{"formula": "Sc6IrO12", "sg": "R-3, #148", "xc": "DFT-r2SCAN", "bulk modulus [GPa]": 178}
{"formula": "C14 HfAl2", "sg": "P6_3/mmc, #194", "xc": "DFT-r2SCAN", "bulk modulus [GPa]": 128}
{"formula": "Y3BiO7", "sg": "Cmcm, #63", "xc": "DFT-r2SCAN", "bulk modulus [GPa]": 157}
{"formula": "MgZnAl2", "sg": "Cmcm", "xc": "DFT-r2SCAN", "bulk modulus [GPa]": 71}
{"formula": "Ru2CuAl3", "sg": "P-3m1, #164", "xc": "DFT-r2SCAN", "bulk modulus [GPa]": 193}
{"formula": "Ti4NbC4", "sg": "C2/m, #12", "xc": "DFT-r2SCAN", "bulk modulus [GPa]": 217}
{"formula": "Ti3O3N2", "sg": "Cmcm, #63", "xc": "r2SCAN+U", "bulk modulus [GPa]": 196}
{"formula": "Fe7Ni5", "sg": "Cmmm", "xc": "DFT-r2SCAN", "bulk modulus [GPa]": 187}
{"formula": "Mn8Rh", "sg": "I4/mmm, #139", "xc": "DFT-r2SCAN", "bulk modulus [GPa]": 92}
{"formula": "Sr3WO6 (tristrontium tungstate)", "sg": "P2_1/c, #14", "xc": "DFT-r2SCAN", "bulk modulus [GPa]": 117}
{"formula": "HfZr7", "sg": "P-6m2", "xc": "DFT-r2SCAN", "bulk modulus [GPa]": 97}
{"formula": "LaAsTe", "sg": "Pnma, #62", "xc": "DFT-r2SCAN", "bulk modulus [GPa]": 61}
{"formula": "K2AuSb", "sg": "Cmcm, #63", "xc": "DFT-r2SCAN", "bulk modulus [GPa]": 19}
{"formula": "MgFe2O4 (magnesium ferrite)", "sg": "P4_122, #91", "xc": "DFT-r2SCAN", "bulk modulus [GPa]": 183, "experimental value": "MgFe2O4 (spinel, Fd-3m): bulk modulus 170.5 GPa (300 K, powder XRD equation of state)"}
{"formula": "Th2PbC", "sg": "R-3m, #166", "xc": "DFT-r2SCAN", "bulk modulus [GPa]": 88}
{"formula": "Cu2InS3", "sg": "Cc, #9", "xc": "r2SCAN+rVV10", "bulk modulus [GPa]": 82}
{"formula": "AlTaO4 (aluminium tantalate)", "sg": "C2/m, #12", "xc": "DFT-r2SCAN", "bulk modulus [GPa]": 202}
{"formula": "In4SbS8", "sg": "F-43m, #216", "xc": "r2SCAN+rVV10", "bulk modulus [GPa]": 52}
{"formula": "ZnAlSbTe", "sg": "Pmm2, #25", "xc": "r2SCAN+rVV10", "bulk modulus [GPa]": 53}
{"formula": "EuGd2Te4", "sg": "Pnma, #62", "xc": "DFT-r2SCAN", "bulk modulus [GPa]": 41}
{"formula": "La4ScTe5", "sg": "R-3m, #166", "xc": "r2SCAN+rVV10", "bulk modulus [GPa]": 62}
{"formula": "RhGe (rhodium germanide)", "sg": "Pnma, #62", "xc": "DFT-r2SCAN", "bulk modulus [GPa]": 170}
{"formula": "BaSnSb2", "sg": "I4/mcm, #140", "xc": "r2SCAN+rVV10", "bulk modulus [GPa]": 36}
{"formula": "Ni2ZnSi2", "sg": "P-3m1, #164", "xc": "DFT-r2SCAN", "bulk modulus [GPa]": 170}